First-principles data

tetragonal Ru2LaAs2 (space group #139) | r2SCAN | calculated band-gap energy 0.0 eV; vs lab value: band gap 0 eV (a metal, no gap)
cubic NF3 (space group #217) | r2SCAN+rVV10 | calculated band-gap energy 7.2 eV
monoclinic AgP2 (space group #15) | r2SCAN | calculated band-gap energy 0.4 eV
trigonal LiSiS (space group #164) | HSE06 | calculated band-gap energy 1.5 eV
Cu8GeS6 (space group Pmn21) | HSE06 | calculated band-gap energy 1.8 eV
HgSe7 (space group P3121) | HSE06 | calculated band-gap energy 1.8 eV
triclinic ordered Sr0.25Ca0.75SbS2F (space group #1) | DD-r2SCANH with spin-orbit coupling | calculated band-gap energy 1.9 eV
Zr3RuC (space group P4/mmm) | PBEsol | calculated band-gap energy 0.0 eV
monoclinic ordered Sr2AgHg0.5Cd1.5V3O12 (space group #15) | r2SCAN | calculated band-gap energy 2.5 eV
cubic Pd3EuSe4 (space group #223) | r2SCAN | calculated band-gap energy 0.0 eV
monoclinic VTaCuO6 (space group #14) | HSE06 | calculated band-gap energy 3.4 eV
BeAl2C2 (space group I-42d) | GW (G0W0 from r2SCAN) | calculated band-gap energy 1.7 eV
Ca2BiSbO6 (space group P21/c) | HSE06 | calculated band-gap energy 3.6 eV
orthorhombic ordered MgSn0.5Ge0.5N2 (space group #31) | DD-RSH-CAM with spin-orbit coupling | calculated band-gap energy 3.3 eV
monoclinic VTiSrTl5S8 (space group #3) | HSE06 | calculated band-gap energy 2.3 eV
cubic Pt2MgSc (space group #225) | r2SCAN | calculated band-gap energy 0.0 eV
tetragonal NbEuNaKO5 (space group #129) | r2SCAN | calculated band-gap energy 0.7 eV
cubic Y3GdO6 (space group #206) | HSE06 | calculated band-gap energy 5.5 eV
orthorhombic BeHgTe2 (space group #33) | HSE06 | calculated band-gap energy 1.9 eV
monoclinic ZnCu2GeO4 (space group #10) | HSE06 | calculated band-gap energy 2.1 eV
orthorhombic Ag3AsS4 (space group #31) | DD-r2SCANH with spin-orbit coupling | calculated band-gap energy 1.7 eV
HfSnO4 (space group Pc) | DD-RSH-CAM with spin-orbit coupling | calculated band-gap energy 5.8 eV
monoclinic SnPtO4 (space group #10) | HSE06 | calculated band-gap energy 1.5 eV
hexagonal BaTiO4BF (space group #173) | DD-r2SCANH with spin-orbit coupling | calculated band-gap energy 7.4 eV
WP6F18 (space group R-3) | HSE06 | calculated band-gap energy 5.5 eV
orthorhombic ScHoS3 (space group #62) | r2SCAN (remark: 4f levels left out) | calculated band-gap energy 2.1 eV
orthorhombic BiTe2S (space group #63) | r2SCAN+rVV10 | calculated band-gap energy 0.0 eV
tetragonal Al2HgGeAs4 (space group #121) | HSE06 | calculated band-gap energy 1.3 eV
trigonal W15Te6Se10S14 (space group #143) | HSE06+D3 | calculated band-gap energy 1.1 eV
monoclinic TlKSe (space group #11) | DD-r2SCANH with spin-orbit coupling | calculated band-gap energy 2.4 eV
tetragonal Sn6Ge (space group #138) | HSE06 | calculated band-gap energy 0.4 eV
Ga3AlSb4 (space group I-42m) | HSE06 | calculated band-gap energy 1.1 eV